First-principles data

Ir$_{7}$Mo [#225] / DFT-r2SCAN / a-axis length 7.706 Å
GaBa$_{2}$AsO [#2] / DFT-HSE06 / theoretical largest energy gap near the Fermi level 0.382 eV / theoretical E$_{gap}$ (HOMO-LUMO) 0.382 eV
Sn$_{4}$Au$_{3}$Ag$_{3}$Sb$_{4}$ [#2] / DFT-PBEsol (remark: doubtful) / unit-cell edge length c 8.311 Å
Ga$_{5}$Co$_{2}$La(100) slab [#71], 7.9 Å thick / DFT-r2SCAN / ⟨d$_{NN}$⟩ 2.430 Å / vertical distance between the film's topmost and bottommost nuclei 6.374 Å / minimum distance between any two atoms 2.266 Å
Ti$_{3}$Se$_{4}$ [#176], Al incorporated on the Ti sublattice, 1 out of 12 / DFT-PBEsol / substitution energy E$_{sub}$ 2.1 eV
IrRuYSi$_{2}$ [#119] / DFT-PBEsol / DOS within ~0.4 eV of E$_{F}$ 0.355 states/eV per atom
Al$_{2}$GaAs$_{2}$Sb [#44], neutral As vacancy, 30-atom simulation cell / DFT-r2SCAN / average outward movement of the atoms coordinating the defect site -0.194 Å / maximum host-atom displacement 0.489 Å
AgFrS [#63], neutral Fr vacancy, vs. pure elements, 24 atoms/cell / GAM (remark: doubtful: it includes the strain energy of another functional's geometry) / E$_{form}$ 2.2 eV
HfV$_{2}$MgO$_{6}$ [#146], Zr incorporated on the Hf sublattice, 1 out of 4 / r2SCAN+D3(BJ) / total magnetization of the cell 16 μB / largest on-site spin moment 1.658 μB
NiCo$_{2}$Fe$_{3}$Ge$_{3}$ [#38] / HSE12 / magnetic moment per atom 1.3 μB per atom
CdZnHgSSe$_{2}$ [#1] / r2SCAN+SOC / volume 26 Å^3/atom
Ti3InN [Pm-3m] / WC / theoretical E$_{gap}$ (HOMO-LUMO) 0.000 eV
BiSrO$_{2}$Cl [#11], neutral O vacancy (3-fold site), 30-atom simulation cell / DFT-HSE06 / theoretical largest energy gap near the Fermi level 2.468 eV / theoretical E$_{gap}$ (HOMO-LUMO) 2.468 eV; vs measured: undoped BiSrO2Cl (Cmcm): band gap = 3.5 eV (powder)
GaAl7N8 [Amm2], neutral Ga vacancy, 64-atom cell, from the pure elements / vdW-DF (remark: doubtful: it includes the strain energy of another functional's geometry) / E$_{form}$ 4.8 eV
AgBrCl, neutral Ag vacancy in a sheet, 36-atom simulation cell / DFT-HSE06 (remark: doubtful: the run may have ended in a false, metastable or unconverged electronic or spin state) / work function φ 6.7 eV
X1-LSO, W incorporated on the Lu sublattice (site 2 of 2), 1 out of 8 / DFT-PBEsol / substitution energy E$_{sub}$ 8.0 eV
B8 magnesium telluride, Ge incorporated on the Te sublattice, 1 out of 24 / DFT (LDA) / total magnetization of the cell 1.987 μB / largest on-site spin moment 0.435 μB
MgB(11-20) slab [#166], 9.4 Å thick / DFT-r2SCAN / ⟨d$_{NN}$⟩ 2.055 Å / vertical distance between the film's topmost and bottommost nuclei 8.126 Å / minimum distance between any two atoms 1.602 Å
Sn$_{4}$TiS$_{5}$Se$_{5}$ [#8] / HSE06+D3(BJ) (remark: doubtful: it includes the strain energy of another functional's geometry) / formation enthalpy -0.7 eV per atom
In$_{8}$PAs$_{3}$Sb$_{4}$ [#8], Te incorporated on the Sb sublattice (site 2 of 4), 1 out of 12 / DFT-r2SCAN / a-axis length 7.757 Å / length of lattice vector b 4.476 Å / unit-cell edge length c 29.23 Å / mean dopant-site bond length (CN = 4) 2.921 Å / relative change in volume per atom 0.518 %
InZn$_{3}$ScO$_{6}$ [#160], neutral Zn vacancy (site 3 of 3), 33-atom simulation cell / DFT-PBEsol / total magnetization of the cell 1.998 μB / largest on-site spin moment 0.194 μB
GaCo$_{8}$ [#139] / DFT-r2SCAN / elastic stiffness constant C$_{13}$ 163.1 GPa / elastic stiffness constant C$_{33}$ 252.3 GPa / elastic stiffness constant C$_{44}$ 143.4 GPa / largest on-site spin moment 1.860 μB / ν (Hill average) 0.303 / polycrystalline longitudinal elastic wave velocity v$_{l}$ 5.917 km s⁻¹
SnIrLa [#157] / DFT-HSE06 / DOS within ~0.4 eV of E$_{F}$ 0.466 states/eV per atom
Ni$_{5}$Pd$_{2}$PtGe$_{8}$ [#6], Ru incorporated on the Pd sublattice (next to 6 Ge, 2 Ni and 2 Pt), 1 out of 4 / DFT-r2SCAN / substitution energy E$_{sub}$ 0.2 eV